Calculated properties

AgAl₃Te₅ (Cc), spin polarisation off; r2SCAN meta-GGA; density: 4.82 g/cm³; cohesive energy: 3.28 eV/atom
HfZrBr4 (Pmn21); HSE06 hybrid DFT; calculated band gap: 1.07 eV
LiGdPb (P6₃mc); r2SCAN meta-GGA; formation energy: -0.64 eV per atom
Nb₅Rh₃N (P6₃/mcm); r2SCAN meta-GGA; density: 9.61 g/cm³; energy above competing phases: 46 meV/atom; cohesive energy: 6.53 eV/atom; states at Fermi level: 1.01 per eV per atom
NaReO4 (F-43m); DFT (PBE); density: 2.24 g/cm³; cohesive energy: 5.44 eV/atom [measured: NaReO4 (I41/a): density 5.24 g/cm³]
CoMn2O4 (Fddd); r²SCAN+U (remark: the magnetic order is undecided); net magnetic moment: 0.00 μB per atom [measured: CoMn2O4 (spinel): saturation moment per atom 0.014 μB (4 K)]
AgBrCl₈ (Pccm); DFT (PBE); net magnetic moment: 0.00 μB per atom
Eu2(CN2)F2 (P-3m1); r2SCAN meta-GGA (remark: the magnetic order is undecided); net magnetic moment: 2.00 μB per atom
Li₄Sn₃Se₅ (R3̄m); HSEsol; volume: 22.1 Å³ per atom
K₅Ag₃F₁₂ (P1̄); r2SCAN meta-GGA (remark: the magnetic order is undecided); largest atomic moment: 0.59 μB; magnetisation: 0.00 T; size of the spin polarisation at Fermi level: 43 %; lead of parallel spins over the best other order: -1 meV per magnetic atom
β-gallium(III) oxide (C2/m); HSE06 hybrid DFT; calculated band gap: 4.24 eV [measured: band gap 4.9 eV (bulk)]
NdMg (Pm-3m); PBEsol with the coupling to phonons; Sommerfeld coefficient γ: 7.42 mJ/(mol K²)
LaReO₂N₂ (C2/c); HSE06 hybrid DFT; volume: 14.5 Å³ per atom
HfMnSi₂ (Pbam); r2SCAN meta-GGA; net magnetic moment: 0.00 μB per atom
LaMn₂Ge₂ (I4/mmm); r2SCAN meta-GGA; largest atomic moment: 3.70 μB; size of the spin polarisation at Fermi level: 0.0 % [measured: ordered moment 3.13 μB (ThCr2Si2-type tetragonal, for Mn, 28 K, powder neutron diffraction)]
ordered Cs₀.₇₅K₀.₂₅O (Pm); r2SCAN meta-GGA; calculated band gap: 2.15 eV
UO2F2 (R-3m); HSE06 hybrid DFT; calculated least direct gap: 5.00 eV
Cs₇Ni₂F₁₁ (I4/mmm); DFT (PBEsol); formation energy: -2.39 eV per atom
Sr2HfGeO6 (I4/m); PBE0; calculated band gap: 7.19 eV
Li₂Sr₂BeO₄ (P1̄); r2SCAN meta-GGA; density: 4.22 g/cm³; energy above competing phases: 88 meV/atom; cohesive energy: 5.00 eV/atom
FePt₂Cu (I4/mmm); r2SCAN meta-GGA; formation energy: -0.33 eV per atom
CaCdSn (F-43m); r2SCAN meta-GGA; density: 5.10 g/cm³; cohesive energy: 2.64 eV/atom
NiHAsO₄·H₂O (Cmc2₁); r²SCAN+U; largest atomic moment: 1.72 μB; magnetisation: 0.00 T; lead of parallel spins over the best other order: -8 meV per magnetic atom
KMn₂(CN₂)N (P4/mmm); r2SCAN meta-GGA; calculated least direct gap: 1.47 eV
poly(dicarbon monofluoride) (P3̄m1); r²SCAN+rVV10; shear modulus: 90 GPa; Young's modulus: 219 GPa
germane (Immm); r²SCAN+D4; density: 2.51 g/cm³
CoFeO(PO4) (C2/c), transition: Néel; r²SCAN+rVV10 fit to orders, Monte Carlo; Néel temperature by the fit to orders: 385 K
D022 tantalum trialuminide; DFT (PBE); bulk modulus: 132 GPa
Ac₃AgGeS₇ (P6₃); HSE06 hybrid DFT; formation energy: -1.74 eV per atom
V2SeS (P-6m2); a test of r²SCAN+rVV10's magnetic order (no splitting calculated); mean altermagnetic splitting in HSE06: 0.000 eV
LiMn₂Ti₃O₈ (R3m); r2SCAN meta-GGA; largest atomic moment: 4.07 μB; magnetisation: 0.00 T; size of the spin polarisation at Fermi level: 0.0 %; lead of parallel spins over the best other order: -17 meV per magnetic atom
RbCrSb (P4/nmm); r²SCAN+rVV10; density: 4.54 g/cm³; cohesive energy: 2.75 eV/atom; states at Fermi level: 0.455 per eV per atom